{"formula": "In2Al4AsP3Sb2", "sg": "C2", "xc": "LDA", "atomic volume [Å³ per atom]": 24}
{"formula": "ordered Hf0.5Zr0.5SSe", "sg": "Cm", "case": "+3% uniaxial strain along [010]", "xc": "r2SCAN+D3(BJ)", "atomic volume [Å³ per atom]": 24}
{"formula": "BaCaZnSb2", "sg": "Cmc21", "xc": "r²SCAN", "atomic volume [Å³ per atom]": 32}
{"formula": "manganese(II) metasilicate (MnSiO3)", "sg": "R-3", "xc": "vdW-DF2", "atomic volume [Å³ per atom]": 10, "observed": "MnSiO3 (P-1): volume 11.50 Å³/atom (diffraction)"}
{"formula": "TbAgTe2", "sg": "P-421m", "case": "at 1 GPa", "xc": "PET-OMat-S (machine-learned potential)", "atomic volume [Å³ per atom]": 29}
{"formula": "TiMoSi2", "sg": "Pmm2", "xc": "r²SCAN", "atomic volume [Å³ per atom]": 14}
{"formula": "YRuIr", "sg": "Imma", "case": "-3% biaxial strain in the (001) plane", "xc": "PET-OMAD-S (machine-learned potential)", "atomic volume [Å³ per atom]": 17}
{"formula": "PtPd3Mn4", "sg": "I4/mmm", "case": "-1.2% uniaxial strain along [100]", "xc": "HSE", "atomic volume [Å³ per atom]": 15}